DFT results

trigonal iron thiogallate, spins alternating (0001) planes | rev-vdW-DF2 | atomic volume: 19.8 Å³/atom [experiment: FeGa2S4 (P-3m1): volume 19.91 Å³/atom (diffraction)]
C38H22 (P21/c), at 2 GPa | HSE06+D3(BJ) (remark: doubtful: the cell isn't fully relaxed) | calculated direct band gap: 1.918 eV | hole effective mass (harmonic mean over directions): 2.485 m0
Zn2Pb3S3Se2 (R-3m, No. 166) | PET-OMat-S (machine-learned potential) (remark: without LO-TO splitting) | highest Γ-point phonon frequency: 248 1/cm
TaCo (Pm-3m, No. 221) | PBEsol (remark: not the ground state) | B0: 169 GPa